Simulation summary

Compound; Space group; Method; Result; measured
LiMoF4; P2/c; r²SCAN; magnetic moment per atom 0.00 μ_B/atom; -
RbNbOF4; C2, no. 5; r²SCAN; "ρ_calc 3.94 g cm⁻³; formation energy ΔEcp relative to the most competing phases 10 meV per atom; cohesive energy of the solid 5.22 eV/atom"; -
CsTlSnSe3; Cmc21, no. 36; r2SCAN+rVV10; magnetic moment per atom 0.00 μ_B/atom; -
SrMn4Al8; I4/mmm, no. 139; r²SCAN; volume 16.5 Å³ per atom; -
LiFeP2O7; C2; PBE+U; "maximum local moment m_max 3.96 μB; μ_0M_s 0.00 T; energy of the lowest non-ferromagnetic order relative to the ferromagnetic state -20 meV per magnetic atom"; LiFeP2O7 (P21): ordered moment = 4.6 μB (for Fe, at 1.5 K)
BaIrPtGe2; P4/nmm, no. 129; r²SCAN; magnetic moment per atom 0.00 μ_B/atom; -
Rb2NaScF6; Fm-3m, no. 225; HSE; theoretical E_gap 9.19 eV; -
LiBaInAs2; I-4m2, no. 119; HSE; theoretical direct band gap 0.95 eV; -
Mg2Os4IrSi3; R3m, no. 160; r²SCAN; "ρ_calc 13.64 g cm⁻³; cohesive energy of the solid 5.97 eV/atom; electronic density of states at the Fermi level N(EF) 0.52 per eV per atom"; -
Mg3BeB5; P-62m, no. 189; GGA-PBE; bulk modulus 126 GPa; -
AgAuCl4; C2/c, no. 15; GGA-PBE; "ρ_calc 4.13 g cm⁻³; formation energy ΔEcp relative to the most competing phases -46 meV per atom; cohesive energy of the solid 2.31 eV/atom"; -
ZnHfTeO6; R3, no. 146; r2SCANh; ΔEf -2.08 eV/atom; -
Y3Fe2Al3O12 garnet; -; r2SCAN+U; "ρ_calc 4.77 g cm⁻³; formation energy ΔEcp relative to the most competing phases 5 meV per atom"; -
TlCu2S2; I4/mmm, no. 139; HSEsol; volume 18.3 Å³ per atom; volume = 19.09 Å³/atom (diffraction)
TaFe2; Fd-3m, no. 227; r²SCAN; magnetic moment per atom 1.39 μ_B/atom; -
Ni8O9; Immm, no. 71; r2SCAN+U; "ρ_calc 6.32 g cm⁻³; formation energy ΔEcp relative to the most competing phases 79 meV per atom; electronic density of states at the Fermi level N(EF) 0.26 per eV per atom"; -
Y5Mo2O12; C2/m, no. 12; GGA-PBE; "maximum local moment m_max 0.19 μB; μ_0M_s 0.00 T; energy of the lowest non-ferromagnetic order relative to the ferromagnetic state -1 meV per magnetic atom"; -
KMoF4; Immm, no. 71; GGA-PBE; ΔEf -2.54 eV/atom; -
ZrMnCoPt; F-43m; r²SCAN; "ρ_calc 10.43 g cm⁻³; cohesive energy of the solid 5.44 eV/atom; electronic density of states at the Fermi level N(EF) 0.34 per eV per atom"; -
KBaVS4; I-4, no. 82; GGA-PBE; ΔEf -1.28 eV/atom; -
Li4GeSe4; I222; HSEsol; "theoretical direct band gap 3.24 eV; ρ_calc 3.52 g cm⁻³"; -
Rb2LuIO6; Fm-3m, no. 225; r²SCAN; "ρ_calc 6.73 g cm⁻³; formation energy ΔEcp relative to the most competing phases -27 meV per atom; cohesive energy of the solid 4.21 eV/atom"; -
Na2ZnV2O7; P-421m, no. 113; r²SCAN; theoretical direct band gap 3.59 eV; -
SrCaHf2O6; Imm2; r2SCAN0; "theoretical direct band gap 6.93 eV; ρ_calc 7.34 g cm⁻³; formation energy ΔEcp relative to the most competing phases 21 meV per atom"; -